Q: What does PET-OMAD-S (machine-learned potential) give for SnSi2N4 in P21/m?
A: The atomic volume is 12.4 Å³ per atom.

Task: estimate the PBE result for Al4Sb3As in P-43m.
Answer: atomic volume 28.5 Å³ per atom

Task: estimate the PBE+D3(BJ)+U result for half-Heusler LiCdAs.
Answer: atomic volume 20.1 Å³ per atom

In experiments on BaRuO3 (R-3m), the volume is 13.78 Å³/atom (diffraction).
Task: estimate the PBE result for 3C-barium ruthenium trioxide.
Answer: atomic volume 13.2 Å³ per atom

Task: estimate the r²SCAN result for SrAlGe in P-6m2.
Answer: atomic volume 25.5 Å³ per atom

Q: What does PBEsol+D3(BJ) give for Na2MgS2 in P-4m2, #115?
A: The atomic volume is 23.7 Å³ per atom.

As measured, GaAs (F-43m) has a volume of 22.59 Å³/atom (diffraction).
Q: What does r2SCAN+D4 give for zinc blende gallium monoarsenide?
A: The atomic volume is 22.5 Å³ per atom.

Q: What does r²SCAN give for WAl5 in P6322?
A: The atomic volume is 15.1 Å³ per atom.